[PBEsol] β-Ga2O3 (100) surface, 6.0 Å thick film: nearest-neighbor distance averaged over all atoms = 1.864 Å, distance between the top and bottom atomic planes of the slab = 4.096 Å, shortest nearest-neighbor distance = 1.849 Å
[PBE] chalcopyrite CuAlS2 (110) surface, 5.7 Å thick film: calculated E_g (direct) = 1.357 eV [experiment: bulk CuAlS2 (I-42d): band gap 3.5 eV (optical absorption and thermoreflectance)]
[PBE] MgCdZn2Te4 [Cm], (010) surface, 9.0 Å film: calculated band gap E_g = 1.77 eV
[LDA] orthorhombic SrCuO2: DOS within ~0.4 eV of E_F = 0.184 states/eV per atom
[PBE+D3(BJ)] 1T-PtSSe: cell volume per atom = 18.4 Å³ per atom
[PBE] NbMoReS6 [Cm], two-dimensional structure, 3-layer-thick film: harmonic average of the effective mass of holes over crystal directions = 1.032 m_0
[LDA] monoclinic HfO2 [P21/c] (remark: doubtful: it includes the strain energy of another functional's geometry): formation energy = -3.90 eV/atom [experiment: formation enthalpy -1144.7 kJ/mol (monoclinic, 298 K)]
[PET-MAD-S 1.6 (machine-learned potential)] Bi2Se3 (100) surface [Pnma], 11.7 Å thick film: specific surface energy = 0.11 J/m2
[r²SCAN] TlIn2P3 (11-20) surface [P3m1], 8.4 Å thick film: IP = 5.34 eV
[LDA] Li6LaYBi4 [P2/m], neutral native Li interstitial, 24-atom supercell, elemental reference states (remark: doubtful: it includes the strain energy of another functional's geometry): E_f = 0.35 eV
[PBE] Mg2Ti3O8 (100) surface [C2/m], 4.9 Å thick film: nearest-neighbor distance averaged over all atoms = 1.912 Å, distance between the top and bottom atomic planes of the slab = 3.234 Å, shortest nearest-neighbor distance = 1.893 Å
[PET-OMat-S (machine-learned potential)] PdNiSi2 (100) surface [Pmn21], 8.5 Å thick film: specific surface energy = 1.36 J/m2